DFT results

Formula & Space group & System & Method & Remark & Vacuum work function [eV] & measured \\
\hline
MnIr$_{5}$ & - & film, in (010) orientation,, thickness ≈ 11 Å, Rh substituted for the outermost Ir & vdW-DF-cx & - & 4.81 & - \\
ScAu & Pm$\bar{3}$m & (110)-oriented surface, 9.5 Å slab & r2SCAN+SOC & - & 3.73 & - \\
NiSnBi & - & film, in (11$\bar{2}$0) orientation,, approximately 8 Å thick, indexed in the ordered unit cell, with Sb on the outermost Sn sites & PBEsol & - & 4.32 & - \\
Pd$_{3}$Te & - & film, in (110) orientation,, approximately 14 Å thick & HSE06 & - & 4.65 & - \\
Ti4In3 & P63/m & (0001) surface, 11.8 Å film & HSE06 & - & 4.27 & - \\
VAu$_{3}$ & P4/nmm & (100)-oriented surface, 9.3 Å slab & r2SCAN & - & 4.71 & - \\
Sc$_{3}$CuAl$_{2}$ & - & film, in (101) orientation,, parent-cubic {310} orientation, thickness of about 12 Å, with replacement of the outermost aluminum by gallium & PBEsol & - & 3.63 & - \\
CaAuAgIn & F$\bar{4}$3m & (110)-oriented surface, 7.3 Å slab & SG4 & - & 3.41 & - \\
TiV$_{2}$Mn & Immm & (100)-oriented surface, 8.8 Å slab & PBEsol & - & 3.69 & - \\
Sr$_{2}$NiCu & P6$_{3}$/mmc & (10$\bar{1}$0)-oriented surface, 3.6 Å slab & HSEsol & - & 3.24 & - \\
Y$_{2}$Pd$_{2}$In & - & film, in (100) orientation,, thickness ≈ 8 Å, Cu substituted for the outermost Pd & vdW-DF2 & - & 3.68 & - \\
VCrFe$_{2}$ & F$\bar{4}$3m & (110)-oriented surface, 4.0 Å slab & r2SCAN & doubtful & 4.67 & - \\
B2 iron monosilicide & - & (110)-oriented surface, 13.5 Å slab & HISS & - & 4.80 & - \\
CaMg$_{2}$Cu$_{2}$ & - & film, in (010) orientation,, approximately 9 Å thick, indexed in the ordered unit cell, with Hg on the outermost Mg sites & r2SCAN & - & 3.29 & - \\
Mg$_{2}$Cr$_{2}$O$_{7}$ & C2/m & (110)-oriented surface, 4.9 Å slab & PBEsol & - & 4.88 & - \\
Ca3YHf2As6 & C2/m & (010) surface, 5.9 Å film & HSE06 & - & 4.51 & - \\
tin selenide (SnSe) & - & silver dopant on a tin site ($\mathrm{Ag_{Sn}}$) in a sheet, 1/18 substitution & BLYP & - & 4.05 & - \\
EuPdGe$_{3}$ & I4mm & (100)-oriented surface, 8.9 Å slab & HISS & - & 4.33 & - \\
Zr$_{3}$MoC$_{2}$N$_{2}$ & Cm & (010)-oriented surface, 4.8 Å slab & r2SCAN & - & 3.19 & - \\
rutile VO2 & P42/mnm & (101) surface, 11.9 Å film & HSE03 & - & 5.59 & VO2 (P21/c): work function = 4.81 eV \\
1T'-WTe2 & P21/m & sheet, 3 layers & rev-vdW-DF2 & - & 4.70 & WTe2 (Pmn21): work function = 4.9 eV ((001) face, laser ARPES) \\
TiV$_{2}$Ir & Ama2 & (110)-oriented surface, 3.9 Å slab & r2SCAN+SOC & - & 3.78 & - \\
Sc$_{2}$TiB$_{6}$ & P6/mmm & (10$\bar{1}$0)-oriented surface, 9.3 Å slab & TM & - & 3.63 & - \\
Sc$_{5}$Pd$_{4}$Al & - & film, in (101) orientation,, parent-cubic {510} orientation, thickness of about 10 Å, with replacement of the outermost palladium by rhodium & r2SCAN & - & 3.64 & - \\